First-principles data

mBEEF run on ZrPt2Ag (P4/mmm) finished: mean atomic volume = 16.8 Å³ per atom
PET-MAD-S 1.6 (machine-learned potential) run on InGaAl3Sb5 (R3m) finished: mean atomic volume = 30.5 Å³ per atom
HSE06 run on ScZrZn (P4/nmm) finished: mean atomic volume = 20.8 Å³ per atom
HSE06 run on PbSiC (Imm2) finished: mean atomic volume = 18.5 Å³ per atom
LDA run on In2SnS (I-42d) finished: mean atomic volume = 29.6 Å³ per atom
PBEsol run on ordered SnS1.75Se0.25 (R3m), at 6 GPa finished: mean atomic volume = 21.0 Å³ per atom
r2SCAN+D3(BJ) run on BaAg2SiSe3S (Cm) finished: mean atomic volume = 24.9 Å³ per atom
r2SCAN run on NiPdAg2O4 (P2/m) finished: mean atomic volume = 12.5 Å³ per atom
SCAN+rVV10 run on MgS (F-43m) finished: mean atomic volume = 22.3 Å³ per atom; vs expt.: MgS (Fm-3m): volume = 17.61 Å³/atom (diffraction)
PET-OMat-S (machine-learned potential) run on La2S3 (R-3c) finished: mean atomic volume = 29.8 Å³ per atom; vs expt.: La2S3 (Pnma): volume = 25.78 Å³/atom (diffraction)
PET-OMAD-S (machine-learned potential) run on Cs4Br3I (Cmmm) finished: mean atomic volume = 48.7 Å³ per atom
r2SCAN run on B3PAsSb (Imm2), at 6 GPa finished: mean atomic volume = 13.8 Å³ per atom
r2SCAN run on V5MoN6 (P-62m) finished: mean atomic volume = 8.8 Å³ per atom
WC run on AuCaSb (F-43m) finished: mean atomic volume = 25.1 Å³ per atom; vs expt.: AuCaSb (P63/mmc): volume = 23.85 Å³/atom (diffraction)
r2SCAN run on SnGe5S2Te4 (Cm) finished: mean atomic volume = 26.8 Å³ per atom
HISS run on Ba2Sn3O8 (C2/m), -1.5% biaxial strain in the (001) plane finished: mean atomic volume = 15.6 Å³ per atom
PBEsol run on Hf2NbInC (P4/mmm) finished: mean atomic volume = 17.3 Å³ per atom
PET-OMat-S (machine-learned potential) run on LaAuSe2 (Pnnm) finished: mean atomic volume = 29.1 Å³ per atom
PBEsol run on BaCN2 (R-3m), (0001) biaxial strain, ε = -1% finished: mean atomic volume = 19.8 Å³ per atom
PBEsol run on β-Nb2C (P-31m) finished: mean atomic volume = 13.7 Å³ per atom
HSE06 run on CsRb2KH4 (P4/mmm) finished: mean atomic volume = 27.9 Å³ per atom
GAM run on Ca3SbBrCl2 (P4/mmm) finished: mean atomic volume = 32.3 Å³ per atom
r2SCAN run on Zn3STe2 (Cc) finished: mean atomic volume = 25.2 Å³ per atom
HISS run on Ba2LaNbO6 (C2/m) finished: mean atomic volume = 15.9 Å³ per atom; vs expt.: volume = 16.10 Å³/atom (diffraction)
r2SCAN run on hcp Al (P63/mmc) finished: mean atomic volume = 16.0 Å³ per atom; vs expt.: Al (Fm-3m): volume = 16.60 Å³/atom (diffraction)
PBEsol run on Cs2PtCl2Br2 (Pmm2) finished: mean atomic volume = 38.1 Å³ per atom
r2SCAN+D3(BJ) run on ScSb3Se4TeS (Pm) finished: mean atomic volume = 27.0 Å³ per atom
AM05 run on Al2ZnGeN4 (I-4) finished: mean atomic volume = 10.9 Å³ per atom
LDA run on AlSnTe3 (P-31m), (0001) biaxial strain, ε = +2% finished: mean atomic volume = 31.2 Å³ per atom
r2SCAN run on Fe2CoIr6 (P-31m) finished: mean atomic volume = 13.5 Å³ per atom
PBEsol run on Y2Ga2AlN5 (R-3m) finished: mean atomic volume = 11.1 Å³ per atom
r2SCAN run on HfZr2SiC4 (P3m1), -1.5% biaxial strain in the (11-20) plane finished: mean atomic volume = 14.6 Å³ per atom